DFT results

With HSE06, we obtain for tetragonal K₂MgCl₄ (#139) a calculated lowest direct bandgap of 6.63 eV. Calculations on triclinic Mg₃Si₄O₁₀F₂ (#2) with HSE06 yield a calculated lowest direct bandgap of 7.33 eV. With HSE06, we obtain for Sc2InS4 (C2/m) a calculated lowest direct bandgap of 2.72 eV and a calculated band gap including spin-orbit coupling of 2.59 eV. Calculations on monoclinic Na₂AsSe₂S (#12) with HSE06 yield a calculated lowest direct bandgap of 2.28 eV and a calculated band gap including spin-orbit coupling of 2.05 eV. With HSE06, we obtain for rhombohedral lanthanum gallate (#167) a calculated lowest direct bandgap of 5.63 eV, a calculated band gap including spin-orbit coupling of 5.49 eV, a calculated density of 7.26 g/cm3 and an energy relative to competing phases of 17 meV per atom. In the lab, LaGaO3 (Pnma) shows a band gap of 4.4 eV. In the lab, LaGaO3 (orthorhombic perovskite, Pnma) shows a band gap of 4.4 eV. In the lab, LaGaO3 (perovskite, Pnma) shows a density of 7.208 g/cm³ (from unit-cell volume). Calculations on orthorhombic InSbSe₃ (#62) with HSE06 yield a calculated lowest direct bandgap of 1.79 eV. As measured, InSbSe3 (Pnma) has a band gap of 0.92 eV (optical measurement). With HSE06, we obtain for rock-salt SrO (Fm-3m) a calculated lowest direct bandgap of 4.88 eV. Measurements on it find a smallest direct gap of 5.79 eV (NaCl type, single crystal, 2 K, direct gap at X point). With HSE06, we obtain for LiNbO3-type LiUO₃ a calculated lowest direct bandgap of 3.72 eV. Calculations on orthorhombic Y₃MoO₇ (#20) with r2SCAN+U yield a calculated lowest direct bandgap of 1.12 eV. With HSE06, we obtain for rhombohedral Mg₂SiO₄ (magnesium orthosilicate) (#148) a calculated lowest direct bandgap of 6.11 eV, a calculated density of 2.68 g/cm3 and an energy relative to competing phases of 22 meV per atom. When Mg2SiO4 (forsterite, Pnma) is measured, the density is 3.2 g/cm³ (specific gravity). When Mg2SiO4 (forsterite, olivine, Pnma) is measured, the band gap is 8.8 eV (approximate). Calculations on monoclinic GdBO₃ (gadolinium borate) (#15) with HSE06 yield a calculated lowest direct bandgap of 7.01 eV. Calculations on orthorhombic BiAlO₃ (#54) with HSE06 yield a calculated lowest direct bandgap of 3.54 eV and a calculated band gap including spin-orbit coupling of 3.26 eV. With r²SCAN, we obtain for grossite calcium dialuminate a calculated lowest direct bandgap of 4.77 eV. Calculations on antifluorite rubidium oxide (#225) with HSE06 yield a calculated lowest direct bandgap of 3.37 eV and a calculated band gap including spin-orbit coupling of 2.68 eV. Calculations on rhombohedral Ca₁₂Bi₇Ge₁₂SbO₄₈ (#148) with r2SCANh yield a calculated lowest direct bandgap of 3.45 eV, a calculated band gap including spin-orbit coupling of 3.02 eV and a calculated density of 5.68 g/cm3. With HSE06, we obtain for tetragonal CuMg₂AlSe₄ (#82) a calculated lowest direct bandgap of 2.68 eV, a calculated density of 3.92 g/cm3 and an energy relative to competing phases of 12 meV per atom. With HSE06, we obtain for tetragonal Bi₂O₂Te (bismuth oxytelluride) (#139) a calculated lowest direct bandgap of 1.71 eV. With HSE06, we obtain for rhombohedral ordered Mg₀.₅Cd₀.₅O (#166) a calculated lowest direct bandgap of 3.44 eV. Calculations on monoclinic KBiO₂ (#15) with HSEsol yield a calculated lowest direct bandgap of 2.66 eV, a calculated band gap including spin-orbit coupling of 2.65 eV, a calculated density of 6.25 g/cm3 and an energy relative to competing phases of -41 meV per atom. With HSE06, we obtain for Ge3SiTe4 (R3m) a calculated lowest direct bandgap of 0.43 eV and a calculated band gap including spin-orbit coupling of 0.38 eV. Calculations on triclinic Ba₄TiN₄ (#2) with HSE06 yield a calculated lowest direct bandgap of 1.68 eV and a calculated band gap including spin-orbit coupling of 1.65 eV. Calculations on tetragonal RbAgO (#139) with HSE06 yield a calculated lowest direct bandgap of 2.85 eV and a calculated band gap including spin-orbit coupling of 2.81 eV. With HSE06, we obtain for orthorhombic Sr₂LaGaO₅ (#33) a calculated lowest direct bandgap of 5.34 eV and a calculated band gap including spin-orbit coupling of 5.33 eV. With HSE06, we obtain for hexagonal ErTa₇O₁₉ (#188) (remark: 4f levels left out) a calculated lowest direct bandgap of 4.85 eV.